ZrAl2SrO6 in R32; DFT (PBE); calculated band gap E_g: 3.61 eV
NbOSe in Cmmm; DFT-LDA; calculated band gap E_g: 0.00 eV
Ga4SeS3, ultrathin sheet, uniaxial strain of +1.6% in the sheet plane, transverse to the shortest primitive vector; HSE06@PBE; calculated band gap E_g: 2.96 eV
AlBNAs in P-6m2; PBE+D3(BJ); calculated band gap E_g: 0.57 eV
Sn4S5Se3 in Cm; HSE06@PBE; calculated band gap E_g: 1.18 eV; vs lab value: SnS1.25Se0.75 (alloy, P-3m1): optical gap = 1.71 eV (300 K, piezoreflectance)
IrPtSi2 in P21/m, +1.5% biaxial strain in the (010) plane, other dimensions held; DFT (PBEsol); calculated band gap E_g: 0.00 eV
GeS in Fm-3m, fixed GeSe cell; HSE06 hybrid DFT; calculated band gap E_g: 0.49 eV; vs lab value: unstrained GeS (Pnma): band gap = 1.59 eV (single crystal, room-temperature absorption)
AlIn2PSb2 in P3m1, at p = 2 GPa; DFT (PBEsol); calculated band gap E_g: 0.00 eV
CoNi in P4/mmm; r2SCAN meta-GGA; calculated band gap E_g: 0.00 eV
Al2BiScO6 in P4/mmm; GW (G0W0 from PBEsol); calculated band gap E_g: 3.76 eV
hexagonal WSi2, +0.75% isotropic strain within the (10-10) plane; B3LYP; calculated band gap E_g: 0.91 eV; vs lab value: WSi2 (hexagonal, P6222): band gap = 0.4 eV (film, thermal gap from intrinsic region above 800 K, metastable phase, sheet resistivity vs temperature)
HfZrTi2S8 in Cmm2, +2% biaxial strain in the (001) plane; DFT (PBEsol); calculated band gap E_g: 0.19 eV